DFT results

[DFT (LDA)] Sn₂ZnCdNa₄ (space group C2/m): cell volume per atom = 24.8 Å³/atom
[PBEsol+DMFT] Ru₂As₃P (space group Pm): largest paramagnetic-state d-shell local moment at long times = 0.037 μ_B, instantaneous d-shell moment (maximum over sites) = 1.420 μ_B
[DFT-PBEsol] AlGa₄Fe (space group I4/mcm), +2% [110] uniaxial strain: calculated band gap = 0.00 eV
[hybrid DFT (HSE06)] CaGeTe2 (space group P4/mmm) (remark: doubtful): calculated minimum direct band gap = 1.046 eV
[DFT-PBEsol] GaInNSb (space group Pmmm): E_f = 0.87 eV per atom
[DFT (r2SCAN)] GaAl₃NPAs₂ (space group Cm): E_f = -0.66 eV per atom
[DFT (r2SCAN)] ZnPb₃STe₃ (space group R3m), lattice fixed to that of Cd₃ZnSTe₃ (remark: doubtful: a control may not isolate what it is meant to, or may not be quite as described): average electron effective mass = 0.38 m0
[revTPSS] MnRbCsCl₄Br₂ (space group I4̄m2): magnetic moment = 0.33 μB per atom
[HSE06+D3(BJ)] C₁₀H₆Cl₂N₂O₄ (space group P1̄), under biaxial strain of -2% in the (001) plane (remark: doubtful: the cell isn't fully relaxed): cell volume per atom = 11.6 Å³/atom [measured: unstrained C10H6Cl2N2O4 (P-1): volume 12.18 Å³/atom (230 K, diffraction)]
[DFT-PBEsol] MgPb2SnTe3S (space group Pm) (remark: doubtful: the gap is so narrow that the bands may be inverted): average electron effective mass = 0.14 m0
[r2SCAN+SOC] Nb6MnMg (space group Pm-3), -0.8% uniaxial strain along [111]: cell volume per atom = 17.1 Å³/atom
[DFT-PBEsol] AlInP₂ (space group P4̄m2): cell volume per atom = 22.7 Å³/atom
[LAK] CrRh3 (space group Pm-3m), +3.6% uniaxial strain along [111], other dimensions held: DOS within ~0.2 eV of E_F = 1.045 states/eV per atom, Fermi velocity averaged over the Fermi surface = 4.778 10⁵ m/s, degree of spin polarisation around E_F = 22.79 %, maximum atom-resolved spin moment = 3.134 μ_B
[DFT-PBEsol] YBa₅C₆ (space group C2/m), under an applied pressure of 3 GPa: cell parameter a = 6.657 Å, lattice constant b = 11.82 Å, lattice parameter c = 6.869 Å, theoretical density = 5.591 g/cm^3, average nearest-neighbor distance = 2.550 Å, shortest bond length from Ba to its first coordination sphere = 2.708 Å
[DFT (r2SCAN)] TlU₂Se₆ (space group Immm), under biaxial strain of +3.6% in the (001) plane: DOS within ~0.2 eV of E_F = 0.346 states/eV per atom, degree of spin polarisation around E_F = 55.36 %, maximum atom-resolved spin moment = 2.068 μ_B
[DFT-PBEsol] TiZrHf₂O₈ (space group Pm), +1% [001] uniaxial strain: reciprocal of the direction-averaged inverse hole effective mass = 2.724 m0, energy relative to the unstrained structure = 0.224 meV per atom, uniaxial stress σ (positive in tension) = 0.421 GPa
[PET-OMat-S (machine-learned potential)] Mo₈V (space group I4/mmm): E_f = -0.05 eV per atom
[BEEF-vdW] Sn₂TeSe (space group P6̄m2): E_f = -0.31 eV per atom
[mTASK] tantalum pentoxide (Ta₂O₅) (space group C2/m) (remark: doubtful: a label or description may not fit the structure that was computed): calculated band gap = 4.39 eV [measured: Ta2O5 (phase not stated): band gap 4.2 eV (300 K)]
[LDA (VWN)] Ni₇FeB₄ (space group Cmm2): DOS within ~0.4 eV of E_F = 0.713 states/eV per atom, degree of spin polarisation around E_F = -9.30 %, maximum atom-resolved spin moment = 1.416 μ_B
[DFT (r2SCAN)] Ni3Si4 (space group C2/m), +2.4% biaxial strain in the (010) plane (remark: doubtful): energy relative to the unstrained structure = 12.43 meV per atom
[MACE-MPA-0 (machine-learned potential)] Al₃InBAs₅ (space group R3m): B_0 = 72 GPa
[DFT-PBEsol] Mn₃Nb₂Ti (space group P4/mmm), +3.6% [001] uniaxial strain, lateral dimensions fixed: maximum atom-resolved spin moment = 0.000 μ_B, energy relative to the unstrained structure = 20.27 meV per atom, uniaxial stress σ (positive in tension) = 13.41 GPa
[DFT (r2SCAN)] In₂PdRh (space group Pm3̄m) (remark: doubtful): energy relative to the ordered Fm3̄m structure = -12.33 meV per atom